Calculated properties

With DFT-r2SCAN, we obtain for orthorhombic strontium plumbate (Pnma) a V/N of 14.8 Å³ per atom. When SrPbO3 (Pnma) is measured, the volume is 14.54 Å³/atom (diffraction). With r2SCAN+rVV10, we obtain for Ba5Sb3Br (P6_3/mcm) a V/N of 38.7 Å³ per atom. With DFT-r2SCAN, we obtain for ScMn2SiC (Cmcm) a V/N of 12.8 Å³ per atom. With DFT-r2SCAN, we obtain for ZnIn2SnO6 (Ibca) a V/N of 12.4 Å³ per atom. With DFT-r2SCAN, we obtain for NbW9 (Cmmm) a V/N of 16.1 Å³ per atom. Calculations on TaRu4Al3 (P4/mmm) with DFT-r2SCAN yield a V/N of 13.9 Å³ per atom. With DFT-r2SCAN, we obtain for DyScRu4Si2C2 (Amm2) a V/N of 14.2 Å³ per atom. With DFT-r2SCAN, we obtain for Ca2Bi2O7 (Fd-3m) a V/N of 14.2 Å³ per atom. Calculations on ilmenite-type CaPbO3 (R-3) with DFT-r2SCAN yield a V/N of 14.5 Å³ per atom. With DFT-r2SCAN, we obtain for Nb8CoSi3 (P4/mcc) a V/N of 16.1 Å³ per atom. With DFT-r2SCAN, we obtain for perovskite-type YRh3B (Pm-3m) a V/N of 14.6 Å³ per atom. When it is measured, the volume is 14.44 Å³/atom (diffraction). Calculations on YNi2Si2 (Pbcm) with DFT-r2SCAN yield a V/N of 14.3 Å³ per atom. As measured, YNi2Si2 (I4/mmm) has a volume of 14.97 Å³/atom (diffraction). Calculations on V2MnFe (Fm-3m) (no spin) with DFT-r2SCAN yield a V/N of 11.5 Å³ per atom. Calculations on Mo5B6 (Cmmm) with DFT-r2SCAN yield a V/N of 9.8 Å³ per atom. Calculations on Ti4GeC5 (P3m1) with DFT-r2SCAN yield a V/N of 10.6 Å³ per atom. Calculations on Co8N (Fm-3m) with DFT-r2SCAN yield a V/N of 10.2 Å³ per atom.